First-principles data

B2 AlRu by PBE => cell volume per atom 13.5 Å^3/atom [measured: volume = 13.39 Å³/atom (diffraction)]
MnFe4Co3 in No. 35 by r2SCAN (remark: doubtful: it includes the strain energy of another functional's geometry) => formation enthalpy -0.05 eV atom⁻¹
pyrochlore La2Ti2O7 in No. 227 by PBE => calculated energy gap 2.81 eV [measured: La2Ti2O7 (monoclinic perovskite, P21): band gap = 3.8 eV]
CdP2 in Pna21 by HSE03 => calculated smallest direct gap 2.328 eV [measured: CdP2 (P43212): band gap = 2.06 eV (single crystal, 300 K)]
Co5Ni3Ge4 in No. 25 by PBEsol => net magnetization 0.07 μ_B/atom
In3AlO6 in R3, -2.4% uniaxial strain along [0001], other dimensions held by PBE => average nearest-neighbor distance 2.003 Å, minimum first-shell coordination distance d_min of Al 1.925 Å, longest Al bond length in the first coordination shell 1.989 Å
InSbS3, sheet by HSE06@PBE => E_vac − E_VBM 6.42 eV
Ge3Sb2Se3Te3 in No. 12 by LDA => DOS within ~0.4 eV of EF 0.290 states/eV per atom
W4Ag3 in No. 42, -4.5% uniaxial deformation along [001], cell otherwise fixed by r2SCAN => average nearest-neighbor distance 2.699 Å, minimum first-shell coordination distance d_min of Ag 2.718 Å, longest Ag bond length in the first coordination shell 3.184 Å
CuGe2 in No. 139 by PET-OMat-S (machine-learned potential) => cell volume per atom 16.9 Å^3/atom
lithiophilite (LiMnPO4), ε_biax = +2.4% in the (001) plane by PET-OMat-S (machine-learned potential) => cell volume per atom 11.5 Å^3/atom [measured: unstrained LiMnPO4 (Pnma): volume = 10.81 Å³/atom (diffraction)]
BaCaHfZrO6 in No. 47, under 9 GPa by PBE0@PBE => calculated energy gap 6.06 eV
In2CS in No. 160 by LDA => lowest optical-branch frequency at the BZ center (negative for an imaginary mode) 66.55 cm⁻¹
WRu in No. 187 by SevenNet-0 (machine-learned potential) => single-crystal elastic constant C11 270.8 GPa, single-crystal elastic constant C12 279.4 GPa, single-crystal elastic constant C13 249.3 GPa, single-crystal elastic constant C33 408.0 GPa, single-crystal elastic constant C44 37.56 GPa
Y2C2IBr, sheet, in-plane uniaxial ε = -3%, ⊥ shortest lattice translation by PBE (remark: doubtful) => electron work function 4.48 eV
Sn2STe in No. 123, under 0.5 GPa by MACE-MPA-0 (machine-learned potential) (remark: without LO-TO splitting) => highest-frequency Γ mode without LO–TO splitting 114 cm⁻¹